DFT results

With HSE06, we obtain for trigonal Ti₃TaIn₂ [P3̄m1] (remark: without LO-TO splitting) a highest optical phonon frequency at Γ of 271 cm^-1.
With MACE-MPA-0 (machine-learned potential), we obtain for tetragonal ReAg₈ [I4/mmm] (remark: without LO-TO splitting) a highest optical phonon frequency at Γ of 142 cm^-1.
Calculations on monoclinic ZrW₂S₂Se₄ [C2] with rVV10 (remark: without LO-TO splitting) yield a highest optical phonon frequency at Γ of 362 cm^-1.
Calculations on orthorhombic In₃GaSbAs₃ [Amm2] with PBEsol (remark: without LO-TO splitting) yield a highest optical phonon frequency at Γ of 231 cm^-1.
Calculations on cubic Ba₂InPO₆ [Fm3̄m] (+2.25% biaxial strain in the (001) plane, other dimensions held) with PET-OMat-S (machine-learned potential) (remark: without LO-TO splitting) yield a highest optical phonon frequency at Γ of 645 cm^-1.
Calculations on monoclinic Sr₂TaNbF₁₄ [Pm] (-1.5% biaxial strain in the (001) plane) with PBEsol (remark: without LO-TO splitting) yield a highest optical phonon frequency at Γ of 652 cm^-1.
With MACE-MPA-0 (machine-learned potential), we obtain for tetragonal Cs₂ZnF₅ [P4/mmm] (remark: without LO-TO splitting) a highest optical phonon frequency at Γ of 445 cm^-1.
With r2SCAN, we obtain for tetragonal ordered MgS₀.₅Se₀.₅ [I4̄2d] (-3% biaxial strain in the (001) plane) (remark: without LO-TO splitting) a highest optical phonon frequency at Γ of 357 cm^-1.
Calculations on orthorhombic Ag₂CdSiS₄ [Pmn2₁] (-0.8% biaxial strain in the (010) plane) with HSE06 (remark: without LO-TO splitting) yield a highest optical phonon frequency at Γ of 531 cm^-1.
With r2SCAN, we obtain for Ga2O3 [Pbcn] (+2% biaxial strain in the (100) plane, other dimensions held) (remark: without LO-TO splitting) a highest optical phonon frequency at Γ of 693 cm^-1. As measured, unstrained Ga2O3 (β, C2/m) has a highest zone-centre phonon of 766.7 cm⁻¹ (298 K, Ag(10), highest Raman-active mode).
With PBEsol, we obtain for hexagonal niobium diboride (+1.2% shear strain between [11-20] and [0001]) (remark: without LO-TO splitting) a highest optical phonon frequency at Γ of 808 cm^-1.
Calculations on rhombohedral ZnCd₄S₂Se₃ [R3m] (+2% biaxial strain in the (0001) plane, other dimensions held) with r2SCAN (remark: without LO-TO splitting) yield a highest optical phonon frequency at Γ of 284 cm^-1.
With r2SCAN, we obtain for CdTe [P42/mnm] (remark: without LO-TO splitting) a highest optical phonon frequency at Γ of 154 cm^-1. In the lab, CdTe (F-43m) shows a highest zone-centre phonon of 141 cm⁻¹ (Raman scattering).
Calculations on Zr6InZn [Pm-3] with SevenNet-l3i5 (machine-learned potential) (remark: without LO-TO splitting) yield a highest optical phonon frequency at Γ of 167 cm^-1.
With r2SCAN, we obtain for trigonal InBNP [P3m1] (at 5 GPa) (remark: without LO-TO splitting) a highest optical phonon frequency at Γ of 945 cm^-1.
Calculations on Sr2CdSi [Amm2] with HSE06 (remark: without LO-TO splitting) yield a highest optical phonon frequency at Γ of 223 cm^-1.